DFT results

crystal	space group	experimental value	theory	bulk modulus B_0 [GPa]
Mo2W3Al	No. 8	-	HSE06	265
TaNb2Si6	No. 21	-	GGA-PBEsol	191
Pt2PdNi5	No. 160	-	EAM (force field)	175
Sc2SbBi	No. 194	-	HSE06	68
V4C2PS	No. 187	-	PET-OMAD-S (machine-learned potential)	212
Ta3Nb2Ge	No. 65	-	PET-OMat-S (machine-learned potential)	175
SrSiO3 (strontium metasilicate)	No. 166	SrSiO3 (Pm-3m): bulk modulus = 211 GPa (diamond-anvil cell P-V data)	SevenNet-l3i5+D3(BJ) (machine-learned potential)	129
CdHg4S2Se3	No. 8	-	Stillinger-Weber (force field)	57
ScRh4Ga3	No. 166	-	PET-OMat-S (machine-learned potential)	168
KNa2Au3P2	R-3m	-	SG4	36
Cd3Zn2Se5	Cm	-	r²SCAN	56
Ti2Cu3Al	No. 194	-	EAM (force field)	106